We ran rSCAN on SrPdAs in P63/mmc and found that its volume per atom is 23.8 Å³ per atom.
We ran DFT (PBEsol) on CoNiAl$_5$ in Cm, No. 8 and found that its volume per atom is 13.6 Å³ per atom.
We ran hybrid DFT (HSE06) on MoCuNi$_2$ in I4/mmm, No. 139 (constrained to the MoPtNi$_2$ lattice) and found that its theoretical band gap is 0.00 eV.
When NaMgLaAg in F$\bar{4}$3m, No. 216 (constrained to the CaMgLaAg lattice) is calculated with hybrid DFT (HSE06), the DOS near E$_F$ (about ±0.2 eV) is 0.873 states/eV per atom and the average v$_F$ is 4.171 10⁵ m/s.
When CdPbO3 in R-3 is calculated with r2SCAN+rVV10 (remark: doubtful: the gap is so narrow that the bands may be inverted), the average electron effective mass is 0.12 m_0.
We ran HISS on InAl2GaP2Sb2 in Pm and found that its theoretical E$_g$^dir is 1.117 eV and its m$_h$* (harmonic average over directions) is 0.250 m_0.
When Sn$_3$S$_4$Se$_2$ in Cm, No. 8 is calculated with r2SCAN+D3(BJ), the formation enthalpy is -0.54 eV/atom.
When PbHfO3 in R3m is calculated with hybrid DFT (HSE06), the theoretical E$_g$^dir is 4.158 eV. Experiment gives PbHfO3 (perovskite, Pbam) a band gap of 3.4 eV (optical measurement).
When Cu$_2$Se (copper(I) selenide) in Pn$\bar{3}$m, No. 224 is calculated with DFT (r2SCAN), the highest phonon frequency at q = 0 for the cell used in the calculation is 336.0 cm⁻¹.
We ran hybrid DFT (HSE06) on Sn$_2$Pb$_2$CGe$_3$ in Pmm2, No. 25 and found that its DOS near E$_F$ (about ±0.2 eV) is 0.117 states/eV per atom.
When LiCu$_3$ in Pm$\bar{3}$m, No. 221 (strained +2.4% in shear between [110] and [001]) is calculated with vdW-DF2, the min. optical phonon freq. at Γ (imag. as negative) is 129.4 cm⁻¹.
When NaNO2 in Amm2 is calculated with DFT (r2SCAN), the theoretical band gap is 1.69 eV. Measurements on NaNO2 (ferroelectric) find an optical gap of 3.14 eV (single crystal, 293 K).
We ran DFT (PBEsol) on Cd$_2$MgS$_2$Se in Imm2, No. 44 and found that its formation enthalpy is -0.85 eV/atom.
We ran MACE-MPA-0 (machine-learned potential) on Heusler MnFe$_2$Si (strained +2.4% in shear between [110] and [001]) and found that its min. optical phonon freq. at Γ (imag. as negative) is 191.5 cm⁻¹.
When LaGaOSe2 in Pbcm is calculated with DFT (PBEsol), the bulk modulus is 76 GPa.
We ran DFT (r2SCAN) on Ti$_5$Mo in Cmmm, No. 65 and found that its ρ$_{calc}$ is 5.489 g/cm³, its nearest-neighbor distance averaged over all atoms is 2.687 Å, its cell parameter a is 4.574 Å, its unit-cell parameter b is 14.07 Å, its length of lattice vector c is 3.153 Å and its mean bond length between the Ti site and its 14 nearest neighbours is 3.009 Å.